Simulation summary

Q: What does PBEsol give for TiSn₅N₈ (F4̄3m)?
A: The volume per atom is 12.8 Å³/atom.

Task: estimate the GFN1-xTB (tight binding) result for W₃MoS₃Se₅ (P3m1).
Answer: volume per atom 18.3 Å³/atom

Task: estimate the PBEsol result for mercury telluride (P3₂21).
Answer: volume per atom 29.9 Å³/atom
Measurements on HgTe (F-43m) find a volume of 33.70 Å³/atom (diffraction).

Task: estimate the PBE result for A-site-ordered spinel CuGaCr₄S₈ (+1% [111] uniaxial strain).
Answer: volume per atom 17.8 Å³/atom

Task: estimate the LDA result for omega-phase hafnium (remark: doubtful).
Answer: volume per atom 20.6 Å³/atom
Experiment gives Hf (P63/mmc) a volume of 22.35 Å³/atom (diffraction).

Task: estimate the rigid-ion Morse (force field) result for BaCaTi₂O₆ (Pm) (P = 12 GPa) (remark: doubtful).
Answer: volume per atom 11.4 Å³/atom

Task: estimate the rev-vdW-DF2 result for CdSn₃O₄ (P4mm) (P = 1 GPa).
Answer: volume per atom 17.4 Å³/atom

Q: What does PBE give for sodium ferrite (C2/m) ((001) plane strained biaxially by +1.5%)?
A: The volume per atom is 11.1 Å³/atom.
In the lab, unstrained NaFeO2 (Pna21) shows a volume of 13.60 Å³/atom (diffraction).

Task: estimate the SevenNet-l3i5 (machine-learned potential) result for CdSc2SnO6 (P-6m2).
Answer: volume per atom 13.6 Å³/atom

Task: estimate the SevenNet-0 (machine-learned potential) result for Ba₂MnReSb₄ (I4̄m2) (+1.5% [110] uniaxial strain).
Answer: volume per atom 30.2 Å³/atom

Task: estimate the LDA result for SnGeS₂ (Cm) ((001) plane strained biaxially by -1.5%).
Answer: volume per atom 20.6 Å³/atom

Task: estimate the PBE result for rutile magnesium fluoride ((001) plane strained biaxially by +1%).
Answer: volume per atom 11.4 Å³/atom
When unstrained MgF2 (P42/mnm) is measured, the volume is 10.73 Å³/atom (diffraction).